First-principles data

Fe2AlB2 (P4/mbm) by HISS => theoretical E_gap 0.0 eV; vs experiment: Fe2AlB2 (Cmmm): band gap = 0 eV (metallic, no gap)
GaS (Cm) by HSE06+D3(BJ) => theoretical E_gap 2.2 eV; vs experiment: GaS (β): band gap = 2.5 eV (indirect)
K3NiO2 (P42/mnm), (100)-oriented surface, slab thickness = 9.0 Å by HSE => theoretical E_gap 1.3 eV
SrAgBiSe3 (P21/m) by r2SCAN+D3(BJ) => theoretical E_gap 1.2 eV